First-principles data

Task: estimate the r2SCAN+D3(BJ) result for ordered TiTe1.25S0.75 (Cm).
Answer: volume per atom 24.5 Å³/atom

Q: What does PET-OMat-S (machine-learned potential) give for IrRhGe4 (P4/mmm)?
A: The isotropic shear modulus μ (Hill approximation) is 12.27 GPa, the modulus of elasticity (Hill average) is 35.65 GPa, the C11 is 143.1 GPa, the C12 is 119.0 GPa, the C13 is 114.4 GPa and the C33 is 144.3 GPa.

Q: What does r2SCAN+D3(BJ) give for EuOI (P4/nmm)?
A: The net magnetization is 2.00 μB per atom.

Task: estimate the HSE06 result for FeCu12In3 (P4/mmm) (with the lattice vectors of FePt12In3).
Answer: calculated energy band gap 0.00 eV

Q: What does HSE06 give for Co3Cu2 (R-3m)?
A: The net magnetization is 1.13 μB per atom.

Task: estimate the GGA-PBEsol result for NbZrInAl (P4mm).
Answer: density of states within about 0.2 eV of the Fermi energy 0.519 states/eV per atom

Task: estimate the HSE06 result for RhCuF6 (Cm) (remark: doubtful: it includes the strain energy of another functional's geometry).
Answer: E − E(C2/m order, 100% unlike pairs) 93.94 meV per atom

Task: estimate the optB88-vdW result for Hf3Cr2In3 (Immm) (ferromagnetically ordered).
Answer: net magnetization 0.53 μB per atom

Task: estimate the LDA result for La2FeTe (R-3m).
Answer: density of states within about 0.2 eV of the Fermi energy 1.793 states/eV per atom, mean Fermi velocity ⟨vF⟩ 1.787 10⁵ m/s, spin polarisation near the Fermi level -59.13 % and largest local spin magnetic moment μ_spin 1.824 μ_B

Q: What does r²SCAN give for TmCd3 (Pm-3m)?
A: The volume per atom is 24.0 Å³/atom.
Experiment gives TmCd3 (Cmcm) a volume of 22.60 Å³/atom (diffraction).

Q: What does MACE-MPA-0 (machine-learned potential) give for In4AlP4Sb (R3m)?
A: The C44 is 21.25 GPa, the Poisson's ratio (Hill) is 0.329, the empirically estimated Vickers hardness is 3.737 GPa, the longitudinal sound speed in the polycrystalline material is 4.635 km s⁻¹, the polycrystalline transverse sound velocity is 2.341 km s⁻¹ and the elastic-constant Debye temperature TD is 260.8 K.

Task: estimate the GGA-PBEsol result for Ta8Ru (I4/mmm) ((100) in-plane biaxial strain of -1.5%).
Answer: density of states within about 0.2 eV of the Fermi energy 0.978 states/eV per atom, E_strain 7.703 meV per atom and direction-averaged in-plane stress σip (positive for tension) -4.690 GPa

Q: What does rVV10 give for C6H8Br4Hg2N2 (P-1)?
A: The volume per atom is 15.3 Å³/atom.
As measured, it has a volume of 15.39 Å³/atom (100 K, diffraction).

Q: What does N12 give for Zr2Ta4Mo2Si3Ge (C2)?
A: The volume per atom is 16.4 Å³/atom.

Task: estimate the SCC-DFTB+LJ (tight binding) result for C22H24S2 (P-1).
Answer: calculated Eg (direct) 2.801 eV

Q: What does SevenNet-l3i5 (machine-learned potential) give for Zr8C4S (P-4m2)?
A: The bulk modulus B is 165 GPa.